According to r2SCAN meta-GGA, the (001) surface of SrPd2Al in Pmmn has an E<sub>vac</sub> − E<sub>F</sub> of 2.3 eV.
At the RPBE level, the Ce<sub>2</sub>Ni<sub>4</sub>Ga<sub>3</sub> (001) surface in C2/m, #12 (slab: large) shows a ΔE_C (RPBE) of 2.07 eV, a ΔE_O (RPBE) of -2.20 eV and a ΔE_C* − ΔE_O* (RPBE) of 4.27 eV.
At the r2SCAN meta-GGA level, Sc<sub>4</sub>ZrNi<sub>2</sub>Bi in I4/mcm, #140 (remark: the magnetic order is undecided) shows a maximum local magnetic moment of 0.03 μB, a volume magnetization μ<sub>0M</sub> of 0.02 T and a spin polarization ratio at the Fermi energy (absolute value) of 20 %.
At the r2SCAN meta-GGA level, Nb<sub>3</sub>B<sub>4</sub> in Immm, #71 (without spin polarization) shows a crystallographic density D<sub>x</sub> of 7.30 g/cm3, an E<sub>coh</sub> of 7.11 eV/atom and a DOS(E<sub>F</sub>) of 0.278 per eV per atom. Experiment gives Nb3B4 (Immm) a density of 7.3 g/cm³.
According to r2SCAN+rVV10, Sb2F7 in P21/m has a crystallographic density D<sub>x</sub> of 4.70 g/cm3, an energy above the convex hull of competing phases of -11 meV/atom and an E<sub>coh</sub> of 3.83 eV/atom.
According to r2SCAN meta-GGA, the Cu<sub>8</sub>As (110) surface in I4/mmm, #139 has a specific surface energy of 1.3 J/m2.
At the G0W0 from r2SCAN level, Tl<sub>5</sub>Hg<sub>2</sub>I<sub>4</sub>Br<sub>5</sub> in I4/mcm, #140 shows a calculated E<sub>g</sub>^G₀W₀ of 3.51 eV.
According to r2SCAN+rVV10, harmonic, Pb<sub>3</sub>Ge in P-4m2, #115 has a lowest zone-centre optical mode frequency calculated with r2SCAN (negative if imaginary) of -8 cm⁻¹, a highest Γ-point phonon frequency without LO-TO splitting (r2SCAN) of 173 cm⁻¹, a softest cell-doubling zone-boundary phonon in r2SCAN (imaginary frequencies given as negative) of -14 cm⁻¹, a max. imag. phonon freq. (r2SCAN, listed as negative, 0 if none) of -14 cm⁻¹ and an upper limit of the r2SCAN phonon spectrum of 175 cm⁻¹.
According to r2SCAN meta-GGA, Cu<sub>2</sub>ZnGeTeS<sub>3</sub> in Cm, #8 has a crystallographic density D<sub>x</sub> of 4.96 g/cm3, an energy above the convex hull of competing phases of 52 meV/atom and an E<sub>coh</sub> of 3.46 eV/atom.
According to the study of doping limits (r2SCAN+rVV10, against HSE06's band edges), TlGaTe2 in I4/mcm has an n-type pinning energy below the CBM of -0.15 eV, a p-type doping limit above the VBM of -0.48 eV and a lesser of the p-type doping limit above E<sub>V</sub> and the n-type doping limit below E<sub>C</sub> of -0.48 eV.
According to r2SCAN meta-GGA, CaZn<sub>2</sub>Sb<sub>2</sub> in P-3m1, #164 has a mean atomic volume of 25 A^3/atom. Experimentally, it has a volume of 25.50 Å³/atom (diffraction).
According to r2SCAN meta-GGA, the Ga<sub>3</sub>AlP<sub>4</sub> (331) surface in P-43m, #215 (remark: may be polar) has a specific surface energy of 1.2 J/m2.
At the r2SCAN+rVV10 level, the cristobalite-like germanium diselenide (112) surface in I-42d, #122 shows a specific surface energy of 0.5 J/m2.
At the DFT (PBEsol) level, NiGa<sub>5</sub> in I4/mcm, #140 shows a formation energy from the elements of -0.2 eV/atom.
At the r2SCAN+rVV10 level, a neutral missing Te atom in Cu2MgSiTe4 in I-4, #82 shows a change in net magnetic moment per vacancy of 0.00 μB.
At the r2SCAN+rVV10 level, RbYMnTe<sub>3</sub> in Cmcm, #63 shows a calculated band gap E<sub>g</sub> of 1.7 eV.
At the r2SCANh level, Ag<sub>16</sub>Be<sub>7</sub>MnGe<sub>8</sub>S<sub>32</sub> in I-4, #82 shows a formation energy from the elements of -0.6 eV/atom.
At the HSE06 with spin-orbit coupling level, BiSbSi<sub>2</sub>Te<sub>6</sub> in R3, #146 shows a HSE06 direct–fundamental gap difference including SOC of 0.00 eV and an E<sub>g</sub>(HSE06) − E<sub>g</sub>(HSE06+SOC) of 0.57 eV.
At the r2SCAN+U level, the (10-14) surface of CaVO2 in R-3m shows an ionization potential (IP) of 1.9 eV.
At the r2SCAN+U level, Bi<sub>3</sub>FeO<sub>6</sub> in Cmc2<sub>1</sub>, #36 shows a calculated band gap E<sub>g</sub> of 2.3 eV.
At the B3LYP level, Ba<sub>7</sub>NiTa<sub>16</sub>O<sub>48</sub> in Cm, #8 (without spin polarization) shows a mean atomic volume of 16 A^3/atom.
According to r2SCAN, against HSE06's band edges, interstitial Fe in Si2ON2 in Cmc21 has an E<sub>C</sub> − E<sub>D</sub> of 2.05 eV, an acceptor ionisation energy (E<sub>A</sub> − E<sub>V</sub>) of 4.56 eV and a deepest defect level measured from the nearest band edge of 2.34 eV.
At the r2SCAN meta-GGA level, ScMoO<sub>4</sub> in P-1, #2 (element: O) shows an O vacancy formation energy E<sub>vac</sub> at the surface of 3.68 eV.
According to r2SCAN meta-GGA, SrCaGe in P4/nmm, #129 has a calculated band gap E<sub>g</sub> of 0.6 eV.